DFT results

Measurements on unstrained GaP (F-43m) find a volume of 20.24 Å³/atom (diffraction). At the GGA-PBE level, GaP in R-3m (-1% biaxial strain in the (11-20) plane) shows an average volume per atom of 20.7 Å^3/atom.